According to AM05, InGaAlSb$_3$ [P3m1, #156] has a ΔE$_f$ of -0.09 eV per atom.
At the SevenNet-0+D3(BJ) (machine-learned potential) level, LaYAl$_2$O$_6$ [I$\bar{4}$2m, #121] shows a ΔE$_f$ of -3.43 eV per atom.
According to DFT (LDA), ZrSi$_4$C$_3$Ge$_2$ [R3m, #160] has an average DOS within approximately ±0.2 eV of the Fermi level of 0.304 states/eV per atom.
At the SevenNet-l3i5 (machine-learned potential) level, ordered Sr$_{0.5}$Ca$_{0.5}$FeO$_3$ [P4/mmm, #123] shows a lowest zone-center optical phonon frequency (negative if imaginary) of -62.25 cm^-1.
According to CHGNet 0.3.0 (machine-learned potential), cubic perovskite magnesium titanium trioxide (8 GPa) has an average volume per atom of 10.9 Å³ per atom. When MgTiO3 (R-3) at ambient pressure is measured, the volume is 10.25 Å³/atom (diffraction).
According to DFT (LDA), TaTi$_3$Si$_4$ [Pmmm, #47] (uniaxial [100] strain of +1.6%) has a calculated band gap of 0.00 eV.
At the DFT-PBE level, ordered Al$_{0.25}$Ga$_{0.75}$As$_{0.5}$Sb$_{0.5}$ [P1, #1] shows an a-axis length of 4.248 Å, a b of 7.335 Å, a c of 7.344 Å, a crystal density of 4.847 g/cm³ and an average nearest-neighbor distance of 2.542 Å.
At the DFT-PBEsol level, gadolinium oxytelluride [I4/mmm, #139] (cell parameters taken from La$_2$O$_2$Te) shows a net magnetization of 2.80 μB/atom.
At the SevenNet-l3i5 (machine-learned potential) level, NaAuC$_2$N$_2$ [R$\bar{3}$, #148] ((0001) plane strained biaxially by +0.5%) shows a strain energy per atom of 0.067 meV/atom and a mean in-plane stress σ$_∥$ (positive = tensile) of 0.117 GPa.
According to DFT (LDA), CdZnSn2O6 [R3] (+0.75% biaxial strain in the (10-10) plane) has a c of 14.32 Å, a crystal density of 7.114 g/cm³, an average nearest-neighbor distance of 2.048 Å, a d$_{min}$(O–first shell) of 2.028 Å, a distance from O to its farthest first-shell neighbor of 2.284 Å and a perpendicular strain ε$_⊥$ along the (10$\bar{1}$0) normal of -0.666 %.
At the DFT-PBE level, CaMgFeH$_6$ [F$\bar{4}$3m, #216] ((110) plane strained biaxially by +1.5%) shows a strain energy per atom of 1.709 meV/atom and a mean in-plane stress σ$_∥$ (positive = tensile) of 2.017 GPa.
At the DFT (LDA) level, 2H-tungsten(IV) selenide shows a m$_e$* of 0.52 m_e.
At the SevenNet-0 (machine-learned potential) level, LaLuAl$_2$O$_6$ [Pmma, #51] shows an average volume per atom of 10.6 Å³ per atom.
According to DFT-PBEsol, ordered Hg$_{0.25}$Cd$_{0.75}$S [Pm, #6] (4.5 GPa) has an a-axis length of 6.610 Å, a b of 4.055 Å, a c of 7.008 Å, a crystal density of 5.888 g/cm³, an average nearest-neighbor distance of 2.476 Å and a mean bond length between the Cd site and its 4 nearest neighbours of 2.475 Å.
According to DFT-PBE, HgSiBi2 [P3m1] (at 6 GPa) has an average volume per atom of 31.6 Å³ per atom.
At the DFT-PBE level, GaYN$_2$ [P3m1, #156] shows an average volume per atom of 15.1 Å³ per atom.